Computed values

Sc5TiIn2 in No. 38 / r2SCAN / volume: 22.4 Å³/atom
K3Ag2ZnF9 in No. 12 / r2SCAN / volume: 15.1 Å³/atom
europium disilicide in No. 191 / r2SCAN / volume: 20.4 Å³/atom [experimental value: volume 21.24 Å³/atom (diffraction)]
Sc2Pd5Ga in Pbam / r2SCAN / volume: 15.7 Å³/atom
V2W4Al3C3 in C2/c / r2SCAN / volume: 12.8 Å³/atom
CsCuScF6 in No. 74 / r²SCAN+U / volume: 16.6 Å³/atom
SrAuZn in P-6m2 / r2SCAN / volume: 25.1 Å³/atom
MgNi6Si4 in No. 187 / r2SCAN / volume: 12.0 Å³/atom
Ca2MnO3Cl in No. 129 / r²SCAN+U+rVV10 / volume: 14.1 Å³/atom
La3Ga4Si6 in No. 164 / r2SCAN / volume: 21.7 Å³/atom
Na4PdIn3O8 in No. 12 / r2SCAN / volume: 12.2 Å³/atom
TlScSn2Br8 in No. 2 / r²SCAN+rVV10 / volume: 31.2 Å³/atom
ScFePd4Ga2 in P4/mmm / r2SCAN / volume: 15.0 Å³/atom
C18H18O2 in No. 2 / r²SCAN+rVV10 / volume: 9.1 Å³/atom
CsPbBO3 in No. 198 / r2SCAN / volume: 21.5 Å³/atom
Ca4AuAl in P21/m / r2SCAN / volume: 30.1 Å³/atom
LaIr2P in No. 180 / r2SCAN / volume: 18.8 Å³/atom
Cr2Pd9Zn in No. 123 / r2SCAN / volume: 14.7 Å³/atom
C8H14O4 in No. 14 / r²SCAN+rVV10 / volume: 7.9 Å³/atom
Ca2YSbO6 in Pc / r2SCAN / volume: 13.0 Å³/atom
Cd2UOsO8 in No. 65 / r2SCAN / volume: 13.4 Å³/atom
NiPd5Zn4 in No. 123 / r2SCAN / volume: 13.7 Å³/atom
Pr6Si4S17 in No. 2 / r2SCAN / volume: 23.9 Å³/atom
Fr2NaGdI6 in Fm-3m / r²SCAN+rVV10 / volume: 45.2 Å³/atom